| Crystal | Space group | Case | expt. | Method | Remark | Result |
|---|---|---|---|---|---|---|
| cinnabar-type CdTe | P3121 | Ni replacing Cd (Ni_{Cd}), 1 in every 12 substituted | - | r²SCANh | - | cell spin magnetic moment 2 Bohr magnetons; max. atomic spin moment ms 1.429 Bohr magnetons |
| Rb2CaZn2S4 | C2/m | (010) face, thickness t = 7.9 Å | - | N12-SX | - | theoretical Eg 2.53 eV |
| Ba2Rh | P42/mnm | neutral Ba self-interstitial (Ba_{i}), 24 atoms/cell | - | HISS | - | mean density of states in a window of roughly ±0.4 eV centred on EF 0.640 states/eV per atom |
| delafossite AgInO2 | R-3m | Cd replacing In (Cd_{In}), 1 in every 7 substituted | - | r²SCAN+D4 | - | max. atomic spin moment ms 0.074 Bohr magnetons |
| η-TiNi3 | P63/mmc | (0001) surface, 18.5 Å film | - | r²SCAN | - | mean density of states in a window of roughly ±0.2 eV centred on EF 0.426 states/eV per atom |
| Hf3ZrC2 | R-3m | - | - | PBEsol | - | mean density of states in a window of roughly ±0.4 eV centred on EF 0.522 states/eV per atom |
| CaMg4Pd2 | P42/mnm | (001) face, thickness t = 11.0 Å | - | SCAN+rVV10 | - | theoretical Eg 0.00 eV |
| CNAS (Ca3Al3Si2NbO14) | - | Ga replacing Al (Ga_{Al}), 1 in every 6 substituted | - | RS-DDH | - | theoretical largest energy gap near the Fermi level 6.986 eV; theoretical ε(lowest unoccupied) − ε(highest occupied) 6.986 eV |
| Ga4NP2As | P3m1 | - | - | LDA | - | mean density of states in a window of roughly ±0.2 eV centred on EF 0.068 states/eV per atom |
| V4WIr5 | P4/mmm | - | - | PBEsol | - | cell volume per atom 13.7 Å³ per atom |
| WMoS2Te2 | P21/m | Sb replacing Mo (Sb_{Mo}), 1 in every 4 substituted | - | LDA | doubtful: it includes the strain energy of another functional's geometry | substitution energy 3.73 eV |
| Ti2MoPd | P4/mmm | Re substituting for Mo, 1 in 8 | - | AM05 | doubtful: it includes the strain energy of another functional's geometry | substitution energy -0.60 eV |
| Y2Pt2In | P4/mbm | (100) face, thickness t = 7.7 Å | - | WC | doubtful | mean density of states in a window of roughly ±0.2 eV centred on EF 0.692 states/eV per atom |
| Hf2Zr2NbN5 | Imm2 | - | - | r²SCAN | - | ΘD (elastic) 573.8 K |
| NiCu4Al2 | Cm | - | - | LDA | - | mean density of states in a window of roughly ±0.2 eV centred on EF 0.325 states/eV per atom |
| ceria (CeO2) | Fm-3m | (111) surface, 9.3 Å film | CeO2 (Fm-3m): ionisation energy 7.55 eV (film, (111) face, photoelectron spectroscopy) | optB88-vdW | - | ionization energy 6.44 eV |
| V2CrCo | P4/mmm | - | - | PET-OMat-S (machine-learned potential) | - | bulk modulus B 202 GPa |
| HfZrN2 | Pmmn | W substituting for Hf, 1 in 8 | - | HSE12 | - | mean density of states in a window of roughly ±0.4 eV centred on EF 0.218 states/eV per atom |
| IrCoNi2Al4 | R-3m | - | - | HSEsol | - | mean density of states in a window of roughly ±0.4 eV centred on EF 0.177 states/eV per atom; spin polarisation near the Fermi level 35.25 %; max. atomic spin moment ms 1.521 Bohr magnetons |
| PdNiP | - | (100) slab, ca. 14 Å thick, in the ordered crystal's own setting, outermost Ni sites occupied by Pt | - | HSE06 | - | theoretical Eg 0.00 eV |
| Ba2Sr3Pd | Immm | (100) face, thickness t = 11.0 Å | - | rMS-RPBEl | - | theoretical Eg 0.00 eV |
| tetragonal LaVO4 | - | Cd replacing vanadium (Cd_{V}), 1 in every 6 substituted | LaVO4 (P21/c): optical gap 3.4 eV (roughly, from a Tauc plot that assumes an indirect gap, at room temperature, by diffuse reflectance, on a polycrystal) | HSE06 | doubtful: the cells may be in different spin or electronic states, so their differences needn't come from the stated change | theoretical largest energy gap near the Fermi level 3.735 eV |
| TaNi7 | P-6m2 | neutral Ni monovacancy (V_{Ni}) (site 2 of 3), supercell of 24 atoms, under tantalum-rich conditions | - | PBEsol | - | defect formation energy 1.50 eV |
| ScFe2Pt9 | P4/mmm | neutral Pt monovacancy (V_{Pt}) (site 3 of 4), 24 atoms/cell | - | r²SCAN | not the ground state | mean density of states in a window of roughly ±0.4 eV centred on EF 0.671 states/eV per atom; spin polarisation near the Fermi level -7.20 %; cell spin magnetic moment 18.97 Bohr magnetons; max. atomic spin moment ms 3.614 Bohr magnetons |
| SrMg2InSn | I4mm | (100) face, thickness t = 4.7 Å | - | AM05 | - | mean density of states in a window of roughly ±0.2 eV centred on EF 0.463 states/eV per atom |
| HfCrFeAl | F-43m | Ni replacing Fe (Ni_{Fe}), 1 in every 8 substituted | - | PBEsol | - | substitution energy 0.27 eV |
| PtPdTeSe3 | Pc | - | - | HSE06 | doubtful: it includes the strain energy of another functional's geometry | ΔHf -0.36 eV per atom |
| Ge2N2O | Cm | Ag replacing Ge (Ag_{Ge}), 1 in every 12 substituted | - | HSE06 | - | theoretical largest energy gap near the Fermi level 2.121 eV; theoretical ε(lowest unoccupied) − ε(highest occupied) 1.514 eV; cell spin magnetic moment 1 Bohr magnetons; max. atomic spin moment ms 0.448 Bohr magnetons |
| LaPtI | P-3m1 | sheet, 1 layer | - | HSE06+D3 | - | theoretical Eg 1.53 eV |
| Sr3Bi2 | R-3c | neutral H interstitial defect (H_{i}), 30 atoms/cell | - | PBEsol | - | cell spin magnetic moment 1 Bohr magnetons; max. atomic spin moment ms 0.246 Bohr magnetons |
| Pt5PdCu6 | P2/m | Ag replacing Pt (Ag_{Pt}) (next to 8 Cu and 4 Pt), 1 in every 10 substituted | - | GAM | doubtful: it includes the strain energy of another functional's geometry | substitution energy 0.39 eV |
| Nb2Ru3Al | P4/mmm | - | - | optB86b-vdW | doubtful: it includes the strain energy of another functional's geometry | ΔHf -0.41 eV per atom |